crystal & symmetry & system & functional & cell length c [Å] & density [g cm⁻³] & mean nearest-neighbor separation [Å] & shortest Ag–neighbor distance in the first coordination shell [Å] & longest Ag–X distance (X = first-shell neighbor) [Å] & lattice strain Δd/d$_0$ of the (11-20) planes [%] & measured \\
\hline
AgTlO$_2$ & R-3m & +2.4% biaxial strain parallel to (11-20) & r2SCAN & 19.66 & 8.572 & 2.149 & 2.105 & 2.105 & -2.559 & unstrained AgTlO2 (3-layer polytype, R-3m): a = 3.568, c = 18.818 Å (powder) \\